Calculations on cesium manganese tribromide [#194] ((0001) plane strained biaxially by +2%, remaining dimensions unchanged) with PBEsol+U (remark: not the ground state) yield a calculated bandgap energy of 3.08 eV.
With HSE, we obtain for In₂PtIrMg₄ [#187] a second-order elastic constant C33 of 139.4 GPa, a second-order elastic constant C44 of 23.27 GPa, a Hill-averaged Poisson ratio of 0.347, a v_L (polycrystal) of 4.162 km s⁻¹, a polycrystalline shear wave velocity of 2.015 km s⁻¹ and an elastic Debye temperature θ_D of 250.7 K.
As measured, In2Te5 (C2/c) has a volume of 35.19 Å³/atom (diffraction). Calculations on diindium pentatelluride(II) with rVV10 yield a volume per atom of 35.9 Å3/atom.
Calculations on AlSc₄AgSe₈ [#111] ([100] axis strained uniaxially by +2.4%) with r²SCAN yield a volume per atom of 29.1 Å3/atom.